Calculated properties

| Formula | Space group | System | Method | Remark | Total magnetic moment per atom [μB per atom] | experiment |
|---|---|---|---|---|---|---|
| FePd5Sb | P4/mmm, no. 123 | uniaxial [110] strain of -0.75% | DFT-r2SCAN | - | 0.00 | - |
| ZrCr2MnO8 | Cm | - | HSE03 | - | 0.58 | - |
| ZrMo2Mn | F-43m, no. 216 | in the unit cell of TiMo2Mn | DFT-PBEsol | - | 0.00 | - |
| V4O9 | Pnma, no. 62 | uniaxial [010] strain of +1% | DFT (LDA) | - | 0.13 | - |
| FeZn2Ag | P4/mmm, no. 123 | - | PBEsol+SOC | - | 0.49 | - |
| ErTl3 | Pm-3m | - | PBEsol+U | - | 0.00 | - |
| Sr2La2NiW2O12 | R-3m, no. 166 | at 20 GPa | BLYP | - | 0.11 | Sr2La2NiW2O12 (R-3) at ambient pressure: saturation moment per atom 0.1016 μB (powder, 2 K, SQUID saturation magnetization) |
| Zr2TaMn3 | P4/mmm | +1.6% uniaxial strain along [001], other dimensions held | DFT-r2SCAN | - | 0.91 | - |
| BaIrGeO6 | P312, no. 149 | - | revTPSS | - | 0.30 | - |
| La2YMn4Sn4 | Immm, no. 71 | at 2 GPa | DFT-PBEsol | not the ground state | 1.18 | - |
| Li4Co7O16 | P21, no. 4 | - | DFT-HSE06 | - | 0.41 | - |
| EuNiGa6 | P4/mmm, no. 123 | - | r2SCAN+SOC | - | 0.85 | - |